Bi2O2Se (I4/mmm), +0.75% shear strain between [001] and [100] by HISS+SOC (remark: doubtful) → hole effective mass (harmonic mean over directions) 0.449 m_e; vs experiment: unstrained Bi2O2Se (I4/mmm): hole mass = 0.3 m_e (single crystal, transverse, ARPES)
In3Al2P3As2 (R3m), (0001)-plane biaxial strain: -1.2% by PBEsol → hole effective mass (harmonic mean over directions) 0.173 m_e, E_strain 3.248 meV atom⁻¹, mean biaxial stress (tension positive) -1.784 GPa